1T-TiS2, Na substitutional on Ti, 1-in-9 replacement / rVV10 / density of electronic states g(E) within roughly 0.4 eV on either side of the Fermi level 0.385 states/eV per atom
K4ZnSb2 (R-3m), Cu substituting for Zn, 1 in 4 / GGA-PBEsol / calculated maximum gap around the Fermi energy 0.769 eV / calculated energy gap between occupied and unoccupied states 0.000 eV
PbSbO2I (Cmcm) / GGA-PBEsol / Hill-averaged shear modulus G_H 25.09 GPa / Young's modulus (Voigt–Reuss–Hill average) 64.08 GPa / ν (Hill average) 0.277 / longitudinal sound velocity v_l (polycrystalline) 3.272 km/s / speed of sound (shear waves, polycrystal) 1.816 km/s / Debye temperature from elastic constants 217.3 K
ZrNbSn (I4/mmm) / r2SCAN+rVV10 / density of electronic states g(E) within roughly 0.4 eV on either side of the Fermi level 0.550 states/eV per atom
lizardite-1T (Mg3H4Si2O9) / HSE06+D3 / mean atomic volume 9.8 A^3/atom [expt.: volume 9.94 Å³/atom (diffraction)]
Ta2SnSe4 (Cm), neutral Ta-on-Se antisite (3-fold site), supercell size: 35 atoms / r²SCAN / mean outward relaxation of the nearest neighbours around the defect -0.039 Å / maximum displacement of a host atom from its unrelaxed position 0.860 Å
AlB2 (P6/mmm), Si substitutional on Al, 1-in-8 replacement / r2SCAN+D3(BJ) / density of electronic states g(E) within roughly 0.4 eV on either side of the Fermi level 0.123 states/eV per atom
CaCuAl(100) (Pnma), 3.5 Å thin film / GAM / work function Φ 3.06 eV